PET-OMat-S (machine-learned potential) run on Sn2PdNi (P2_1/m, no. 11) (remark: without LO-TO splitting) finished: highest optical phonon frequency at Γ = 194 cm^-1
DFT (r2SCAN) run on YCuZnIn2 (I4mm), on the lattice of YCuZnAl2 finished: average nearest-neighbor distance ⟨dNN⟩ = 2.498 angstrom, ⟨dNN⟩ (In site, 8-fold coordination) = 2.719 angstrom
HSE06+D3 run on HfZrSnSe6 (R-3), R-3 order with 0% unlike pairs finished: E − E(R3 ordering) = -18.74 meV atom⁻¹
rev-vdW-DF2 run on SnO2 (R-3m, no. 166) finished: cell volume per atom = 13.4 Å3/atom; vs expt.: SnO2 (P42/mnm): volume = 11.97 Å³/atom (diffraction)
DFT (PBEsol) run on CdSnPbSe3 (P2_1/m, no. 11) finished: me* = 0.26 m_e
hybrid DFT (HSE06) run on TaSi2 (Cmcm, no. 63) finished: cell volume per atom = 14.9 Å3/atom; vs expt.: TaSi2 (P6422): volume = 14.47 Å³/atom (diffraction)
GFN1-xTB (tight binding) run on CdPb3Se4 (P4/mmm, no. 123), P4/mmm ordering finished: cell volume per atom = 25.8 Å3/atom
SCAN run on antifluorite Rb2O (Fm-3m, no. 225) finished: cell volume per atom = 25.5 Å3/atom; vs expt.: volume = 25.52 Å³/atom (diffraction)